## KNaMg2As2 [P4mm], +3% equibiaxial strain in (100)
GW (G₀W₀@LDA) results
calculated smallest direct gap: 1.201 eV

## Ti5Cr2N7 [C2/m], C2/m order with 33% unlike pairs
PBE results
magnetic moment: 0.30 μB/atom

## Cd2BeS2Se [P3m1]
PET-OMAD-S (machine-learned potential) results
formation energy: -0.62 eV/atom

## Mg5ZnO6 [Cmmm]
r2SCAN results
hole mass (harmonic mean over directions): 0.842 m_e

## vacancy-ordered double perovskite Cs2SnCl6 [Fm-3m]
PET-OMAD-S+D3(BJ) (machine-learned potential) results
lowest optical phonon at the zone centre (negative if imaginary): 55.29 cm⁻¹

## SmPd2Ga2 [I4/mmm]
PBE results
volume: 19.6 Å³/atom
expt.: volume 18.52 Å³/atom (298 K, diffraction)

## CdHg2Te3 [Imm2], -1% biaxial strain in the (010) plane
Stillinger-Weber (force field) results
volume: 33.4 Å³/atom

## zinc-blende boron phosphide
LDA results
remark: without LO-TO splitting
highest zone-center phonon: 820 cm-1
expt.: highest zone-centre phonon 794 cm⁻¹ (zinc blende, 300 K, Raman scattering)

## RbAgF3 [I4/mcm], on the lattice of CsAgF3
PBE results
mean distance to the nearest neighbour: 2.340 Å
mean distance from the Rb site to its 12 nearest neighbours: 3.220 Å

## Pb3SnO4 [Pm], +1% biaxial strain in the (001) plane
rev-vdW-DF2 results
remark: doubtful: the k-points may have missed a band edge, or a crossing of bands
electron effective mass: 0.44 m_e

## Sr2HfTiO6 [P4mm]
PBE+U results
remark: doubtful
volume: 13.4 Å³/atom

## 1T-platinum disulfide [P-3m1]
r2SCAN+rVV10 results
density: 7.679 g/cm³
mean distance to the nearest neighbour: 2.390 Å
lattice constant a: 3.555 Å
lattice constant c: 5.121 Å
mean distance from the S site to its 3 nearest neighbours: 2.390 Å
expt.: density 7.66 g/cm³ (hexagonal, powder), a = 3.543, c = 5.039 Å (Cd(OH)2 type, 293 K, X-ray powder diffraction)

## BiSbSe2Te [R3m], +0.75% equibiaxial strain in (0001)
r2SCAN+D3(BJ) results
energy relative to the unstrained cell: 0.820 meV/atom
mean in-plane stress, positive in tension: 0.611 GPa

## 1T-hafnium disulfide [P-3m1]
HSE03 results
calculated band gap: 1.44 eV
expt.: band gap 1.99 eV (1T, CdI2-type, 300 K, optical absorption)

## Sr2RuCrO6 [I4/m]
PBE+U results
magnetic moment: 0.00 μB/atom

## BaPbSn2O6 [Amm2]
vdW-DF-C09 results
calculated band gap: 0.46 eV